At the DFT (LDA) level, trigonal VTaN2 (P-3m1) shows a lowest zone-center optical phonon frequency (negative if imaginary) of 224.3 cm⁻¹.
At the DFT-PBEsol level, Cd4S3Se (P3m1) shows a lowest zone-center optical phonon frequency (negative if imaginary) of 31.71 cm⁻¹.
According to DFT-r2SCAN, tetragonal AlPO4 (I-4) ((001) biaxial strain, ε = +1%) has a lowest zone-center optical phonon frequency (negative if imaginary) of 120.2 cm⁻¹, an orientationally averaged electronic relative permittivity εr,∞ of 2.077, an orientationally averaged refractive index in the long-wavelength limit of 1.441 and a ne − no of 0.001. As measured, unstrained AlPO4 (P3221) has an electronic permittivity of 2.32 (in the basal plane, optical value quoted from Weber's handbook). As measured, unstrained AlPO4 (berlinite, P3121) has a refractive index of 1.524 (mean of ordinary and extraordinary indices, wavelength not clearly stated).
At the PET-OMAD-S (machine-learned potential) level, tetragonal BaGa2 (P4/nmm) shows a lowest zone-center optical phonon frequency (negative if imaginary) of 64.13 cm⁻¹.
According to DFT-PBE, SrGaGeH (P3m1) (on the lattice of CaGaGeH) has a lowest zone-center optical phonon frequency (negative if imaginary) of 128.3 cm⁻¹.
According to PET-OMat-S (machine-learned potential), orthorhombic GeSi5 (Imm2) (pressure: 4 GPa) has a lowest zone-center optical phonon frequency (negative if imaginary) of 115.7 cm⁻¹.
At the DFT-PBEsol level, tetragonal HfTiC2 (P4/mmm) shows a lowest zone-center optical phonon frequency (negative if imaginary) of 226.7 cm⁻¹.
At the DFT-PBE level, tetragonal Mg2SSe (P-4m2) shows a lowest zone-center optical phonon frequency (negative if imaginary) of 103.1 cm⁻¹, an orientationally averaged electronic relative permittivity εr,∞ of 4.344, an orientationally averaged refractive index in the long-wavelength limit of 2.084 and a ne − no of 0.002.
At the optB88-vdW level, HfCuAl (F-43m) shows a lowest zone-center optical phonon frequency (negative if imaginary) of 205.5 cm⁻¹.
At the SevenNet-l3i5 (machine-learned potential) level, tetragonal LuYAl2O6 (P4/mmm) shows a lowest zone-center optical phonon frequency (negative if imaginary) of -266.1 cm⁻¹.
According to DFT-PBEsol, calcite-type InBO3 (R-3c) has a lowest zone-center optical phonon frequency (negative if imaginary) of 149.5 cm⁻¹, an orientationally averaged electronic relative permittivity εr,∞ of 3.693, an orientationally averaged refractive index in the long-wavelength limit of 1.922 and a ne − no of -0.135. Experiment gives it a refractive index of 1.8733 (at 643.8 nm, in the basal plane, minimum-deviation prism).
According to DFT-PBE, trigonal HgTe (P3_221) has a lowest zone-center optical phonon frequency (negative if imaginary) of 16.85 cm⁻¹.
At the MACE-MPA-0 (machine-learned potential) level, Hf4TiO10 (C2/m) shows a lowest zone-center optical phonon frequency (negative if imaginary) of -145.7 cm⁻¹.
According to DFT (LDA), tetragonal Si2GeSn (P-4m2) ((001) biaxial strain, ε = -1%) has a lowest zone-center optical phonon frequency (negative if imaginary) of 71.01 cm⁻¹.
At the GFN1-xTB (tight binding) level, trigonal Ge7Si (P3m1) ((0001) biaxial strain, ε = +3%) shows a lowest zone-center optical phonon frequency (negative if imaginary) of 43.27 cm⁻¹.
At the DFT-PBEsol level, Ga3P2As (P3m1) (at 8 GPa) shows a lowest zone-center optical phonon frequency (negative if imaginary) of 53.47 cm⁻¹, an orientationally averaged electronic relative permittivity εr,∞ of 10.81 and an orientationally averaged refractive index in the long-wavelength limit of 3.288.
At the DFT-PBE level, trigonal Al2AsBi (P3m1) (cell parameters taken from Al2AsSb) shows a lowest zone-center optical phonon frequency (negative if imaginary) of 37.79 cm⁻¹.
At the PBE+D3 level, beta-InSe (P6_3/mmc) ((0001) biaxial strain, ε = -1.5%) shows a lowest zone-center optical phonon frequency (negative if imaginary) of 12.14 cm⁻¹.
According to EAM (force field), trigonal Ti2Ta (P3m1) has a lowest zone-center optical phonon frequency (negative if imaginary) of 50.78 cm⁻¹.
According to DFT-PBEsol, zincblende HgSe (F-43m) ((111) biaxial strain, ε = -1.2%) has a lowest zone-center optical phonon frequency (negative if imaginary) of 129.0 cm⁻¹.
According to CHGNet 0.3.0 (machine-learned potential), orthorhombic HfSiO4 (Cmmm) (cell parameters taken from GeSiO4) has a lowest zone-center optical phonon frequency (negative if imaginary) of -137.7 cm⁻¹.
At the DFT-PBE level, cubic MgAl2 (Fd-3m) ((001) biaxial strain, ε = +0.75%) shows a lowest zone-center optical phonon frequency (negative if imaginary) of 113.9 cm⁻¹.
At the DFT-PBEsol level, trigonal CdZnSeTe (P3m1) (+0.8% axial strain in the [11-20] direction) shows a lowest zone-center optical phonon frequency (negative if imaginary) of 34.02 cm⁻¹.
According to CHGNet 0.3.0+D3(BJ) (machine-learned potential), rhombohedral BaTiO3 (R3m) (+1.6% biaxial strain in the (10-10) plane) has a lowest zone-center optical phonon frequency (negative if imaginary) of 139.4 cm⁻¹.
At the PBE+D3(BJ) level, trigonal HfSSe (P3m1) (-3% axial strain in the [0001] direction) shows a lowest zone-center optical phonon frequency (negative if imaginary) of 112.5 cm⁻¹.
According to MACE-MPA-0 (machine-learned potential), rutile MnF2 (P4_2/mnm) ((001) biaxial strain, ε = +2.4%) (remark: not the ground state) has a lowest zone-center optical phonon frequency (negative if imaginary) of 79.49 cm⁻¹.
At the DFT-PBEsol level, cubic Ba2YNbO6 (Fm-3m) (-4.5% axial strain in the [111] direction) shows a lowest zone-center optical phonon frequency (negative if imaginary) of -120.6 cm⁻¹.
At the DFT-PBE level, CdHgS2 (P3m1) (-2.4% biaxial strain in the (10-10) plane) shows a lowest zone-center optical phonon frequency (negative if imaginary) of 34.30 cm⁻¹.
At the DFT-r2SCAN level, tetragonal TlRbH2 (P4/mmm) shows a lowest zone-center optical phonon frequency (negative if imaginary) of -185.5 cm⁻¹.
According to DFT-PBE, tetragonal YInN2 (P4/nmm) has a lowest zone-center optical phonon frequency (negative if imaginary) of 89.21 cm⁻¹.
At the MACE-MPA-0 (machine-learned potential) level, trigonal Au2SrSnO4 (P-3m1) shows a lowest zone-center optical phonon frequency (negative if imaginary) of 33.74 cm⁻¹.
According to GFN1-xTB (tight binding), rhombohedral In3Al2P5 (R3m) has a lowest zone-center optical phonon frequency (negative if imaginary) of 34.50 cm⁻¹.